Task: estimate the rMS-RPBEl result for MnTaSe3 (space group P21/m) (at 4 GPa).
Answer: DOS within ~0.2 eV of E_F 0.466 states/eV per atom and highest spin magnetic moment among all atomic sites 3.554 μB

Task: estimate the SCAN result for Mg2LaInSi (space group I4mm).
Answer: DOS within ~0.2 eV of E_F 0.550 states/eV per atom

Task: estimate the PBEsol result for Ni3AuSn2Sb (space group Cm) (+3% biaxial (001) strain at constant perpendicular cell length).
Answer: DOS within ~0.2 eV of E_F 0.503 states/eV per atom, total energy per atom referenced to zero strain 22.71 meV per atom and ⟨σ_∥⟩ (tension positive) 6.570 GPa

Q: What does HSE03 give for HfTiZr4Si4 (space group P4/m) (+2% biaxial strain in the (001) plane, other dimensions held)?
A: The DOS within ~0.2 eV of E_F is 0.704 states/eV per atom, the total energy per atom referenced to zero strain is 15.39 meV per atom and the ⟨σ_∥⟩ (tension positive) is 6.571 GPa.

Q: What does r2SCAN give for YPd5Se (space group P4/mmm) (+3% uniaxial strain along [001], other dimensions held) (remark: doubtful: the k-mesh, or the interpolation on it, may be too coarse)?
A: The DOS within ~0.2 eV of E_F is 0.498 states/eV per atom.

Q: What does HSEsol give for Au3Cu2 (space group P-3m1)?
A: The DOS within ~0.2 eV of E_F is 0.235 states/eV per atom.

Q: What does r2SCAN+rVV10 give for RhPdBi (space group P4/nmm)?
A: The DOS within ~0.2 eV of E_F is 0.342 states/eV per atom.

In experiments on CoPt (P4/mmm), the ordered moment is 1.7 μB (for Co, on a powder).
Q: What does LDA give for L10 CoPt (space group P4/mmm) (-2.25% biaxial strain in the (001) plane, other dimensions held)?
A: The DOS within ~0.2 eV of E_F is 1.180 states/eV per atom, the average Fermi velocity is 3.951 10⁵ m/s, the spin polarisation in the vicinity of the Fermi level is -31.65 %, the highest spin magnetic moment among all atomic sites is 1.596 μB and the ⟨σ_∥⟩ (tension positive) is -17.05 GPa.

Q: What does PBEsol give for TiFeAl (space group I4mm)?
A: The DOS within ~0.2 eV of E_F is 0.944 states/eV per atom, the average Fermi velocity is 1.596 10⁵ m/s, the spin polarisation in the vicinity of the Fermi level is 5.38 % and the highest spin magnetic moment among all atomic sites is 0.509 μB.

Q: What does r2SCAN give for Ta2Nb2VN5 (space group P-6m2) (+3% biaxial strain parallel to (0001))?
A: The DOS within ~0.2 eV of E_F is 0.085 states/eV per atom, the total energy per atom referenced to zero strain is 42.84 meV per atom and the ⟨σ_∥⟩ (tension positive) is 20.95 GPa.

Task: estimate the LDA result for Ti3CoPd2Ge3 (space group Amm2) (+1% biaxial strain in the (001) plane, other dimensions held).
Answer: DOS within ~0.2 eV of E_F 0.842 states/eV per atom

Q: What does r2SCAN give for CdMoN2 (space group P6_3mc) (in the ZnMoN2 lattice)?
A: The DOS within ~0.2 eV of E_F is 0.059 states/eV per atom.